Compound, Symmetry, Case, Theory, Remark, Result, lab value
Ga2Al3BAs6, Cm, "Zn substituting for Al (site 3 of 3), 1 in 18", PET-OMat-S (machine-learned potential), -, substitution energy 0.56 eV, -
Sn5Ge5Si2, "Cm, no. 8", "neutral Si antisite on the Ge site (next to 2 Ge and 2 Sn), 36-atom cell, chemical potentials of the pure elements", optB88-vdW, doubtful: it includes the strain energy of another functional's geometry, formation energy 0.09 eV, -
Ag8In, "I4/mmm, no. 139", -, HSEsol, -, density of states within about 0.2 eV of the Fermi energy 0.232 states/eV per atom, -
Bi2Se3, "Cm, no. 8", -, SevenNet-0+D3(BJ) (machine-learned potential), -, elastic modulus C44 14.34 GPa; νH 0.351, -
Ni3C, "R-3c, no. 167", "Re-on-Ni substitution, substituted fraction x = 1/24", HSE06, -, substitution energy 0.59 eV, -
Ta4Rh3, "P6/mmm, no. 191", "neutral interstitial O, periodic cell with 28 atoms", r2SCAN, -, max. displacement of host atoms 0.194 angstrom, -
Sc2Zn, I4/mmm, -, PBEsol, -, lowest Γ-point phonon frequency excluding acoustic modes (imaginary reported as negative) 161.5 cm^-1, -
MgV2O4, I41/amd, -, r2SCAN, "doubtful: the run may have ended in a false, metastable or unconverged electronic or spin state", density of states within about 0.4 eV of the Fermi energy 0.452 states/eV per atom, -
Na4Cd4P2BiSb, "Pm, no. 6", -, PBEsol, -, average distance between Sb and its 8 nearest neighbours 2.952 angstrom; average distance between Bi and its 8 nearest neighbours 2.983 angstrom, -
Cu3AsSe4, "P-43m, no. 215", "Sb-on-As substitution, substituted fraction x = 1/8", LDA, -, density of states within about 0.4 eV of the Fermi energy 0.455 states/eV per atom, -
ZrTi5, P-62m, -, r2SCAN+rVV10, doubtful: it includes the strain energy of another functional's geometry, E_f 0.03 eV atom⁻¹, -
Sn2HgBi2, "P-1, no. 2", "(100) surface, 8.8 Å slab", r2SCAN, doubtful, density of states within about 0.2 eV of the Fermi energy 0.413 states/eV per atom, -
In6Al7, "R-3m, no. 166", "Pb-on-In substitution (16-fold site), substituted fraction x = 1/24", SG4, -, substitution energy 0.09 eV, -
Co3Al2B2, "Cmmm, no. 65", "(100) surface, 4.4 Å slab", PBEsol, doubtful: the cell's symmetry or starting geometry may have kept it from a lower structure, vacuum work function 4.86 eV, -
delafossite ScCuO2, "R-3m, no. 166", "As-on-Cu substitution, substituted fraction x = 1/7", Hartree-Fock, doubtful, computed largest eigenvalue gap in the neighborhood of the Fermi level 9.030 eV, "undoped ScCuO2 (3-layer polytype, R-3m): optical gap = 3.88 eV (powder, UV-vis absorption spectra)"
CoSn, -, "(10-10) surface slab, approximately 10 Å thick", PBEsol+DMFT, -, largest long-lived d-shell local moment in the paramagnetic state 0.329 Bohr magnetons; largest instantaneous d-shell magnetic moment 1.406 Bohr magnetons; quasiparticle mass renormalisation 1.579, -
ErMn2Ge2, I4/mmm, "(100) surface, 7.8 Å film", PBEsol, -, vacuum work function 4.05 eV, -
V3Mo5N8, "P-3m1, no. 164", "S-on-N substitution (next to 3 Mo and 3 V), substituted fraction x = 1/16", r2SCAN, -, unit cell dimension a 5.717 angstrom; c-axis lattice parameter 5.539 angstrom; average bond length at the dopant site (6 nearest neighbors) 2.347 angstrom; volume change per atom 3.579 %, -
Co2Pt2NiAl, C2/m, "(010) surface, 5.5 Å film", r2SCAN+rVV10, doubtful: it includes the strain energy of another functional's geometry, surface energy 2.35 J m-2, -
Sc2Te, -, "(100) surface slab, approximately 8 Å thick, with In on the outermost Sc sites", r2SCAN, -, vacuum work function 4.10 eV, -
Mg3Y3PdCuAl, "P3, no. 143", "neutral Pd antisite on the Mg site, periodic cell with 27 atoms", BEEF-vdW, -, density of states within about 0.4 eV of the Fermi energy 0.755 states/eV per atom, -
Fe5Ge3, C2/c, "Co substituting for Fe (site 1 of 3), 1 in 20", r2SCAN, -, unit cell dimension a 10.76 angstrom; lattice parameter b 6.908 angstrom; c-axis lattice parameter 6.448 angstrom; average bond length at the dopant site (12 nearest neighbors) 2.624 angstrom; volume change per atom -0.296 %, -
KTiF2Cl2, "P4/mmm, no. 123", "neutral K self-interstitial, periodic cell with 24 atoms", r2SCAN, "doubtful: the cells may be in different spin or electronic states, so their differences needn't come from the stated change", density of states within about 0.4 eV of the Fermi energy 0.251 states/eV per atom, -
Pd7CuP2, I4/mmm, "(100) surface, 5.8 Å film", BEEF-vdW, -, vacuum work function 4.90 eV, -